Formula, Symmetry, System, Functional, Remark, Volume [A^3/atom], lab value
BaMgAl, I4/mmm, +1% uniaxial strain along [110], r2SCAN+SOC, -, 32.2, -
ZrCuSn, P63mc, +1.5% biaxial strain in the (0001) plane, LDA, -, 18.1, -
tetragonal LaSbO4, "I41/a, No. 88", -, rMS-RPBEl, -, 14.8, -
V2AlC MAX phase, -, (10-10) in-plane biaxial strain of -1.5%, PET-OMAD-S (machine-learned potential), -, 11.4, -
tetragonal Ba3Ga2O6, "I4/mmm, No. 139", -, PBEsol, -, 15.2, -
Nb2GaC MAX phase, -, (10-10) in-plane biaxial strain of +0.8%, r2SCAN, -, 14.6, -
rhombohedral Ti3N, "R-3c, No. 167", -, PBEsol+U, -, 14.3, -
Hf2CrN3, Immm, -, PBEsol, -, 10.6, -
SiO2, Ibam, -, PBEsol, -, 13.4, SiO2 (P3121): volume = 12.58 Å³/atom (diffraction)
orthorhombic PbMgO2, "Pnma, No. 62", P = 8 GPa, vdW-DF, doubtful: it relaxed to a cell whose proportions differ from the given one's by over 8%, 13.8, -
Mn2FeNi9, P-3m1, -, HSE06, -, 11.4, -
wurtzite GaP, -, -, LDA, -, 20.1, GaP (F-43m): volume = 20.24 Å³/atom (diffraction)
RbMgCl3, Pm-3m, +1% biaxial strain in the (110) plane, r2SCAN+D4, -, 25.2, unstrained RbMgCl3 (P63/mmc): volume = 25.54 Å³/atom (diffraction)
hexagonal Hf3IrAl3Si2, "P-62m, No. 189", -, optB88-vdW, -, 16.7, -
monoclinic Ta2Nb2Pt, "Cm, No. 8", -, HSE06, -, 17.3, -
cubic Ba2FeInO6, "Fm-3m, No. 225", -, HSEsol, not the ground state, 12.7, -
orthorhombic Ru2AlNi, "Pmm2, No. 25", -, r2SCAN, -, 12.9, -
TiPtNi2, P4/mmm, -, PBEsol, -, 12.5, -
orthorhombic Ca3Ni2O5, "Immm, No. 71", -, r2SCAN+rVV10, -, 11.6, -
monoclinic BaZnIn, "C2/m, No. 12", -, HSE06, -, 30.2, -
IrCuGa4, P4/mmm, -, vdW-DF-cx, -, 16.9, -
Mg2ZrPt4Ge, P4/mmm, -, HSE06, -, 16.1, -
monoclinic MgTa2O6, "C2/m, No. 12", -, PBEsol+U, "doubtful: the cells may differ in a second way, such as a distortion that only some of them made, so their differences needn't come from the stated change", 12.3, MgTa2O6 (P42/mnm): volume = 11.38 Å³/atom (diffraction)
rhombohedral MgO, "R3m, No. 160", -, r2SCAN, -, 11.9, "MgO (Fm-3m): volume = 9.34 Å³/atom (296 K, diffraction)"
monoclinic InAl3Sb2As2, "Cm, No. 8", (010) in-plane biaxial strain of -1.6%, r2SCAN+D4, -, 26.5, -
trigonal MgZnInSn, "P3m1, No. 156", -, optB86b-vdW, -, 24.4, -
Ca2AgIn, P4/mmm, -, OFR2, -, 25.9, -
tetragonal Y2NiCuC, "P4/mmm, No. 123", -, r2SCAN, -, 17.7, -
cubic Cs2RbInF6, "Fm-3m, No. 225", -, TM, -, 20.9, -
Co2Al2Ge, P-3m1, -, TM, -, 13.1, -
LaAu2B2C, I4/mmm, -, vdW-DF3-opt1, -, 14.4, -
In3AsS3, Cm, +1.5% uniaxial strain along [001], MACE-MPA-0+D3(BJ) (machine-learned potential), -, 27.6, -